## C4Br2F6Te in No. 15
r2SCAN+D3(BJ) results
volume: 18 Å³/atom

## RuPt3 in No. 129, at 10 gigapascals
revTPSS results
density of states within about 0.2 eV of the Fermi level: 1.240 states/eV per atom

## SrHgGeSe4 in No. 40
r2SCAN+D3(BJ) results
theoretical band gap: 1.5 eV
lab value: band gap = 2.42 eV (powder)

## AlB2-type CrB2 in P6/mmm, +3% biaxial strain in the (0001) plane, other dimensions held
r2SCAN results
remark: doubtful
lowest optical phonon at the zone centre (negative if imaginary): 378.5 cm⁻¹

## NbNiSi in No. 74
vdW-DF-cx results
remark: doubtful: it includes the strain energy of another functional's geometry
energy of formation: -0.7 eV/atom

## NbIrGa5 in No. 123
HSE06 results
density of states within about 0.2 eV of the Fermi level: 0.319 states/eV per atom

## TaAlGe in No. 107
PBEsol results
energy of formation: -0.1 eV/atom

## VNb3C2N2 in No. 156
SevenNet-l3i5 (machine-learned potential) results
elastic constant C44: 101.7 GPa
Poisson's ratio (Hill average): 0.309
longitudinal speed of sound in a polycrystal: 8.010 km/s
transverse speed of sound in a polycrystal: 4.208 km/s
elastic Debye temperature: 634.3 K

## ZrS in No. 129, uniaxially strained by -1% along [100]
HSE12s results
theoretical band gap: 0.0 eV
lab value: unstrained ZrS (NaCl type, Fm-3m): band gap = 0 eV (a metal, no gap)

## Pt5Li in No. 123
PBEsol results
lowest optical phonon at the zone centre (negative if imaginary): 46.89 cm⁻¹

## Sc2RuPd in No. 225
rSCAN results
theoretical band gap: 0.0 eV

## Zr2PtCo3Si4 in P-4m2
PET-OMat-S (machine-learned potential) results
shear modulus (Hill average): 77.59 GPa
Young's modulus (Hill average): 203.4 GPa
elastic constant C11: 265.9 GPa
elastic constant C12: 124.2 GPa
elastic constant C13: 136.4 GPa
elastic constant C33: 286.6 GPa

## In3Ga3PAs5 in R3, +1% uniaxial strain along [0001]
HSE06 results
theoretical smallest direct gap: 0.443 eV

## Co3Ir2Si5 in C2/m, +0.8% uniaxial strain along [100]
r2SCAN results
longest distance from Ir to its first shell of neighbours: 2.828 Å
mean transverse strain: -0.322 %

## VTaMoIr in No. 216
PET-OMat-S (machine-learned potential) results
shear modulus (Hill average): 93.94 GPa
Young's modulus (Hill average): 249.2 GPa
elastic constant C11: 373.7 GPa
elastic constant C12: 172.5 GPa
elastic constant C44: 89.75 GPa
Poisson's ratio (Hill average): 0.327

## β-SnSe
r2SCAN+rVV10 results
density: 6.180 g/cm³
mean distance to the nearest neighbour: 2.706 Å
lattice constant a: 4.251 Å
lattice constant b: 11.80 Å
lattice constant c: 4.234 Å
mean distance from the Sn site to its 5 nearest neighbours: 2.948 Å
lab value: SnSe (orthorhombic, Pnma): density = 6.179 g/cm³ (300 K)